Calculated properties

Crystal, Space group, Case, experiment, Theory, Remark, Result
HfNi2Pt, P4/mmm, -, -, r²SCAN, -, mean atomic volume 14 Å³/atom
MnSn2O6, P42/mnm, -, -, r2SCAN+U, -, maximum atomic magnetic moment μ_max 2.67 μB; magnetization 0.35 T; energy of the lowest non-ferromagnetic order relative to the ferromagnetic state 4 meV per magnetic atom
Cu2Ga4O7, C2/m, -, -, r2SCAN+U+rVV10, -, mass density 6.14 g/cm3; energy above the lowest-energy combination of other phases 26 meV atom⁻¹
CuNi12O6(OH)10F4, C2/m, -, -, r2SCAN+U, the magnetic order is undecided, maximum atomic magnetic moment μ_max 1.69 μB; magnetization 0.22 T; magnitude of the spin polarization at the Fermi level 100 %; energy of the lowest non-ferromagnetic order relative to the ferromagnetic state -46 meV per magnetic atom
Zr3Ta2Ga3C, Cmcm, (201) surface, -, r²SCAN, -, surface energy 2.0 J m-2
Pt2CuGa, Cmcm, treated as non-magnetic, -, r²SCAN, -, mean atomic volume 14 Å³/atom
PbSn3Te4, Pm-3m, -, -, HSE, without spin-orbit coupling, theoretical electronic band gap 0.2 eV
RbPtBi, I4/mmm, -, -, r2SCAN+rVV10, -, bulk modulus B 31 GPa
Ba2ZnNiO5, Pmc21, -, -, r2SCAN+U, -, theoretical minimum direct band gap 1.49 eV
Co3Al2Si, P-3m1, -, -, r²SCAN, -, enthalpy of formation -0.5 eV atom⁻¹
RhSb2, P21/c, (001) surface, -, r2SCAN+rVV10, -, surface energy 1.2 J m-2
AlGeSbO6, P42nm, -, -, r2SCAN+rVV10, -, magnetic moment per atom 0.0 μB/atom
Ca8Au3Si12, P2, -, -, r²SCAN, -, mean atomic volume 22 Å³/atom
Lu2Sc4WN8, Cm, He(i) defect, -, r²SCAN, -, interstitial helium binding energy -0.53 eV; relaxation volume Ω_rel of an interstitial helium atom 1.6 Å3; change in total magnetic moment of the cell on adding one He atom 0.00 μB
CaMgMo6Se8, P-1, -, -, HSE, -, theoretical electronic band gap 1.8 eV
TlRh2O4, P21/m, (001) surface, -, r²SCAN, -, r²SCAN adsorption energy of O 3.50 eV
Mg8FeGa8Al7O32, C2, -, -, r²SCAN, -, bulk modulus B 204 GPa
MgGe(SO4)3, R3c, -, -, r²SCAN, -, enthalpy of formation -1.7 eV atom⁻¹
Ca7Ta16TeO48, I4/mmm, -, -, r2SCANh, -, theoretical band-gap energy (incl. SOC) 1.77 eV; mass density 7.24 g/cm3; energy above the lowest-energy combination of other phases 101 meV atom⁻¹
ZnTeO4, P4/m, -, -, r²SCAN, -, theoretical minimum direct band gap 1.45 eV
Ba3Hf2Nb2O12, Pn-3m, -, -, HSE, -, theoretical minimum direct band gap 3.99 eV; mass density 6.98 g/cm3; energy above the lowest-energy combination of other phases 28 meV atom⁻¹
LiGdCu8Mg2Si4Te4Se12, Pm, -, -, HSEsol, the magnetic order is undecided, maximum atomic magnetic moment μ_max 7.01 μB; magnetization 0.00 T; energy of the lowest non-ferromagnetic order relative to the ferromagnetic state -1 meV per magnetic atom
Be3ScN3, P63/mmc, -, -, r²SCAN, -, mass density 3.32 g/cm3; energy above the lowest-energy combination of other phases 81 meV atom⁻¹; atomisation energy per atom 5.65 eV atom⁻¹
Ti2AlC MAX phase, P63/mmc, -, density 4.1 g/cm³ (211 MAX phase), r²SCAN, -, mass density 4.04 g/cm3; energy above the lowest-energy combination of other phases -13 meV atom⁻¹; atomisation energy per atom 5.93 eV atom⁻¹; electronic DOS g(E_F) 0.31 per eV per atom
CsGa3Zr3Te3, Immm, -, -, HSE, -, theoretical electronic band gap 0.0 eV
double perovskite Ba2ScNbO6, -, -, -, HSE, -, theoretical minimum direct band gap 4.28 eV; mass density 6.09 g/cm3; energy above the lowest-energy combination of other phases -74 meV atom⁻¹
orthorhombic CaZrO3, -, -, volume 12.87 Å³/atom (diffraction), r²SCAN, -, mean atomic volume 13 Å³/atom
ReGaSi, Fdd2, (010) surface, -, r²SCAN, -, vacuum work function 4.5 eV
M'-TmTaO4, -, -, -, r²SCAN, -, bulk modulus B 158 GPa
Al2GeO5, P-1, (01-2) surface, -, r²SCAN, -, ionization potential (IP) 7.4 eV
Fe6Al7, R-3m, -, -, r²SCAN, -, maximum atomic magnetic moment μ_max 2.48 μB; magnetization 0.00 T; magnitude of the spin polarization at the Fermi level 0.00 %; energy of the lowest non-ferromagnetic order relative to the ferromagnetic state -35 meV per magnetic atom
MnFe2Sb2(PO4)6, R-3, -, -, r2SCAN+U, -, bulk modulus B 73 GPa